Within HSE06, Sr3As4 (space group Fdd2, No. 43) is found to have a calculated E_g (direct) of 1.40 eV. Within HSE06, In2GeTe (space group I-42d, No. 122) is found to have a calculated E_g (direct) of 0.39 eV, a calculated SOC-corrected band gap of 0.21 eV, a density of 5.45 g cm⁻³ and an energy above the lowest-energy combination of other phases of 10 meV/atom. Within HSE06, Ag2AlBS4 (space group I-4, No. 82) is found to have a calculated E_g (direct) of 3.40 eV, a calculated SOC-corrected band gap of 3.20 eV, a density of 4.24 g cm⁻³ and an energy above the lowest-energy combination of other phases of 35 meV/atom. La3InO6 (space group Cmc21, No. 36) was studied in HSE06, where its calculated E_g (direct) equals 4.42 eV. Within HSE06, InSiS3 (space group P-31m, No. 162) is found to have a calculated E_g (direct) of 2.85 eV and a calculated SOC-corrected band gap of 1.99 eV. Within HSE06, Cu2B2Se3S (space group C2, No. 5) is found to have a calculated E_g (direct) of 2.36 eV. Gd3AuO6 (space group P-1, No. 2) was studied in HSE06, where its calculated E_g (direct) equals 3.53 eV and its calculated SOC-corrected band gap equals 3.49 eV. AgCdZnGaS4 (space group I-4, No. 82) was studied in HSE06, where its calculated E_g (direct) equals 2.39 eV. Sb6O8Se (space group R-3, No. 148) was studied in HSE06, where its calculated E_g (direct) equals 2.88 eV, its calculated SOC-corrected band gap equals 2.66 eV, its density equals 5.64 g cm⁻³ and its energy above the lowest-energy combination of other phases equals 85 meV/atom. MgScAlO4 (space group P2/m) was studied in HSE06, where its calculated E_g (direct) equals 5.93 eV. Sr6HfO8 (space group Fm-3m, No. 225) was studied in r2SCAN, where its calculated E_g (direct) equals 4.14 eV. In2Te2Se (space group Cc, No. 9) was studied in HSE06, where its calculated E_g (direct) equals 1.68 eV and its calculated SOC-corrected band gap equals 1.48 eV. Within HSE06, SrGaAlTe4 (space group P4/nbm) is found to have a calculated E_g (direct) of 1.56 eV and a calculated SOC-corrected band gap of 1.33 eV. HgGa4As4S (space group R3m, No. 160) was studied in HSE06, where its calculated E_g (direct) equals 1.03 eV, its calculated SOC-corrected band gap equals 0.92 eV, its density equals 5.75 g cm⁻³ and its energy above the lowest-energy combination of other phases equals 5 meV/atom. Measurements on Tl4V2O7 (phase not stated) find a density of 8.21 g/cm³ (292 K). Tl4V2O7 (space group P-3m1, No. 164) was studied in HSE06, where its calculated E_g (direct) equals 3.47 eV, its density equals 6.96 g cm⁻³ and its energy above the lowest-energy combination of other phases equals -5 meV/atom. Within HSE06, LiScBr4 (space group P2/c, No. 13) is found to have a calculated E_g (direct) of 4.38 eV. In experiments on ZrO2 (monoclinic, P21/c), the smallest direct gap is 5.3 eV (electron energy loss spectroscopy). In experiments on ZrO2 (phase not stated), the band gap is 5.8 eV (gate oxide). In experiments on ZrO2 (α, monoclinic, P21/c), the density is 5.68 g/cm³ (293 K). Within HSE06, ZrO2 (space group Pca21, No. 29) is found to have a calculated E_g (direct) of 5.70 eV, a calculated SOC-corrected band gap of 5.52 eV, a density of 6.04 g cm⁻³ and an energy above the lowest-energy combination of other phases of 22 meV/atom. orthorhombic GdScO3 was studied in HSE06, where its calculated E_g (direct) equals 6.18 eV and its calculated SOC-corrected band gap equals 6.16 eV. K3BrCl2 (space group P-3m1, No. 164) was studied in HSE06, where its calculated E_g (direct) equals 5.80 eV and its calculated SOC-corrected band gap equals 5.63 eV. CaCd3O4 (space group Cmmm, No. 65) was studied in HSE06, where its calculated E_g (direct) equals 1.63 eV and its calculated SOC-corrected band gap equals 1.62 eV. Within HSE06, ScGa3S6 (space group R-3) is found to have a calculated E_g (direct) of 2.53 eV and a calculated SOC-corrected band gap of 2.19 eV. Within HSE06, Sr2Al2O5 (space group Ima2) is found to have a calculated E_g (direct) of 4.57 eV. Within r2SCAN, Sr3Ga3Ge2TaO14 (space group P321, No. 150) is found to have a calculated E_g (direct) of 4.34 eV. Within HSE06, orthorhombic perovskite GdGaO3 is found to have a calculated E_g (direct) of 5.73 eV. Zn2Sn2SbP3 (space group C2) was studied in r2SCAN, where its calculated E_g (direct) equals 0.66 eV. HgO2 (space group C2/m) was studied in HSE06, where its calculated E_g (direct) equals 2.88 eV, its calculated SOC-corrected band gap equals 2.07 eV, its density equals 7.80 g cm⁻³ and its energy above the lowest-energy combination of other phases equals 324 meV/atom. Within HSE06, Mg2ZnO3 (space group P-3m1) is found to have a calculated E_g (direct) of 5.08 eV. Within HSEsol, SmBi2O4Br (space group P4/mmm, No. 123) (remark: 4f levels left out) is found to have a calculated E_g (direct) of 2.76 eV and a calculated SOC-corrected band gap of 1.87 eV. Within HSE06, Be2PbSiP4 (space group I-4, No. 82) is found to have a calculated E_g (direct) of 1.39 eV and a calculated SOC-corrected band gap of 0.57 eV. NiIn24Si11S36 (space group P1, No. 1) was studied in HSE06, where its calculated E_g (direct) equals 1.17 eV. Within HSE06, BeZnSi2As4 (space group I-4) is found to have a calculated E_g (direct) of 1.77 eV, a calculated SOC-corrected band gap of 1.66 eV, a density of 4.42 g cm⁻³ and an energy above the lowest-energy combination of other phases of 13 meV/atom. CuHg2GaSe4 (space group I-4, No. 82) was studied in HSE06, where its calculated E_g (direct) equals 0.49 eV.